Task: estimate the mBEEF result for UFeGa$_{5}$ (P4/mmm) (+3% uniaxial strain along [110]) (remark: doubtful).
Answer: magnetization M 0.15 Bohr magnetons per atom

Task: estimate the SevenNet-0 (machine-learned potential) result for InTiTe$_{2}$ (P4/mmm).
Answer: lowest zone-center optical phonon frequency (negative if imaginary) -32.40 cm⁻¹

Experiment gives C10H5Cl2NO2 (P-1) a = 7.5, b = 8.402, c = 8.732 Å (single crystal, 173 K, single-crystal X-ray diffraction, on the paper's own axes).
Task: estimate the HSE06+D3 result for C$_{10}$H$_{5}$Cl$_{2}$NO$_{2}$ (P-1) (at 1 GPa).
Answer: lattice constant a 7.353 Å, b 7.914 Å, unit cell dimension c 8.631 Å, density 1.848 g/cm³, average nearest-neighbor distance ⟨d$_{NN}$⟩ 1.237 Å and smallest first-neighbour distance of hydrogen 1.031 Å

When BaTiO3 (R3m) is measured, the volume is 12.84 Å³/atom (diffraction).
Q: What does DFT (PBEsol) give for rhombohedral barium titanate?
A: The volume is 12.8 Å^3/atom.

Task: estimate the DFT (PBEsol) result for Cu$_{2}$SnS$_{2}$Se (Cmc2$_{1}$).
Answer: formation enthalpy -0.33 eV/atom

Q: What does r2SCAN meta-GGA give for Sc$_{2}$HfZr$_{2}$Co$_{2}$ (P1)?
A: The density of electronic states g(E) within roughly 0.4 eV on either side of the Fermi level is 1.072 states/eV per atom.

Q: What does MACE-MPA-0 (machine-learned potential) give for IrPt$_{2}$AgAl$_{4}$ (Pmmm)?
A: The formation enthalpy is -0.71 eV/atom.

Q: What does HSE06 hybrid DFT give for CaCO3 (Pmmn) (on the lattice of SrCO3)?
A: The average nearest-neighbor distance ⟨d$_{NN}$⟩ is 1.515 Å and the average of the 16 shortest interatomic distances from the Ca site is 2.931 Å.